DFT results

In experiments on bulk Ga0.5In0.5P (alloy, F-43m), the band gap is 1.98 eV. According to GGA-PBEsol, the InGaP2(11-20) surface (P3m1) (8.1 Å thick film) has a calculated minimum direct band gap of 1.630 eV.
At the HSE06@PBE level, the (10-10) surface of CdZn2Se3 (P63mc) (10.6 Å film) shows a calculated minimum direct band gap of 2.246 eV.
In experiments on bulk AgCuS (room-temperature orthorhombic (beta), Cmc21), the band gap is 1.25 eV (powder, 300 K, diffuse reflectance). According to GGA-PBEsol, the (100) surface of AgCuS (Cmcm) (7.8 Å film) has a calculated minimum direct band gap of 1.562 eV.
According to GGA-PBEsol, the InGa2As3(100) surface (Imm2) (6.1 Å thick film) has a calculated minimum direct band gap of 0.773 eV.